Volume: theory against experiment

CrB-type NbB (Cmcm)
- calculated, optB86b-vdW: 11.39 Å³/atom
- calculated, PBE: 11.47 Å³/atom
- calculated, PBEsol: 11.22 Å³/atom
- calculated, LDA: 11.05 Å³/atom
- calculated, r²SCAN+D3: 11.27 Å³/atom
- calculated, WC: 11.31 Å³/atom
- calculated, PBE0: 11.26 Å³/atom
- calculated, r2SCAN: 11.42 Å³/atom
- measured: 11.39 Å³/atom (diffraction)

C2H8AgN2O4Re (P-1)
- calculated, r²SCAN+rVV10: 10.05 Å³/atom
- measured: 10.48 Å³/atom (100 K, diffraction)

Li2Fe2Mo3O12 (Pbcn)
- calculated, r²SCAN+U: 15.11 Å³/atom
- measured: 15.06 Å³/atom (diffraction)

C18H15BrF3NO (P1)
- calculated, r²SCAN+D3(BJ): 10.22 Å³/atom
- calculated, SevenNet-l3i5+D3(BJ) (machine-learned potential): 10.19 Å³/atom
- calculated, LDA: 9.496 Å³/atom
- calculated, r²SCAN+rVV10: 10.08 Å³/atom
- measured: 10.73 Å³/atom (233 K, diffraction)